Computed values

With r²SCAN+rVV10, we obtain for CaCdSi₂P₄ in I4̄, no. 82 a magnetic moment of 0.0 μB per atom. Calculations on Pt₃In₄ in R3̄m, no. 166 with r2SCAN meta-GGA yield a magnetic moment of 0.0 μB per atom. Calculations on HgCd₄S₅ in R3m, no. 160 with HSE06 hybrid DFT yield a magnetic moment of 0.0 μB per atom. With r²SCAN+U+rVV10, we obtain for MnMoTeO₆ in P2₁2₁2, no. 18 a magnetic moment of 0.0 μB per atom. Calculations on Ag2HgSnTe2S2 in C2 with r2SCAN meta-GGA yield a magnetic moment of 0.0 μB per atom. Calculations on Ca₇BeZr₁₂O₃₂ in Cm, no. 8 with r2SCAN meta-GGA yield a magnetic moment of 0.0 μB per atom. With MS2, we obtain for LaPd₂In₂ in P2₁/m, no. 11 a magnetic moment of 0.0 μB per atom. With r2SCAN meta-GGA, we obtain for MnB in Cmcm, no. 63 a magnetic moment of 1.0 μB per atom. In the lab, MnB (Cmcm) shows a saturation moment per atom of 0.77 μB (10 K, vibrating-sample magnetometry). With r²SCAN+rVV10, we obtain for BiTaO₄ in P1̄, no. 2 a magnetic moment of 0.0 μB per atom. With r2SCAN meta-GGA, we obtain for SrIr₂B₂ in Fddd, no. 70 a magnetic moment of 0.0 μB per atom. With r²SCAN+rVV10, we obtain for RbKAg2 in Cmcm a magnetic moment of 0.0 μB per atom. Calculations on MoMn₂B₄ in Immm, no. 71 with r2SCAN meta-GGA yield a magnetic moment of 0.6 μB per atom. With r²SCAN+rVV10, we obtain for Bi₂TeBr in R3̄m, no. 166 a magnetic moment of 0.0 μB per atom. Calculations on La3Ni4Si4 in Immm with r2SCAN meta-GGA yield a magnetic moment of 0.0 μB per atom. Calculations on Ti₅Fe₃ in P4/mmm, no. 123 with r2SCAN meta-GGA (remark: the magnetic order is undecided) yield a magnetic moment of 0.1 μB per atom. Calculations on KGaTe2 in Fdd2 with r²SCAN+rVV10 yield a magnetic moment of 0.0 μB per atom. Calculations on La3CuSn2 in Pnma with r²SCAN+rVV10 yield a magnetic moment of 0.3 μB per atom. With r2SCAN meta-GGA, we obtain for HoCo₂Ge₂ in I4/mmm, no. 139 (remark: 4f moments left out) a magnetic moment of 0.0 μB per atom. In experiments on HoCo2Ge2 (I4/mmm), the saturation moment per atom is 1.78 μB (in a saturating field, along c, 1.85 K, SQUID magnetization isotherm up to 70 kOe). With r²SCAN+rVV10, we obtain for La₂SnO in P4/nmm, no. 129 a magnetic moment of 0.0 μB per atom. Calculations on As₂Se₅ in P1̄, no. 2 with r2SCAN meta-GGA yield a magnetic moment of 0.0 μB per atom. With r2SCAN meta-GGA, we obtain for Fe₉Al₁₅O₃₂ in C2/m, no. 12 (remark: the magnetic order is undecided) a magnetic moment of 0.0 μB per atom. With r2SCAN meta-GGA, we obtain for CrRhGe in P6̄2m, no. 189 a magnetic moment of 0.4 μB per atom. Calculations on UHf₃N₄ in R3̄m, no. 166 with r2SCAN meta-GGA (remark: the magnetic order is undecided) yield a magnetic moment of 0.3 μB per atom. With r2SCAN meta-GGA, we obtain for Ca₂Pd₄Al₃ in Cmce, no. 64 a magnetic moment of 0.0 μB per atom.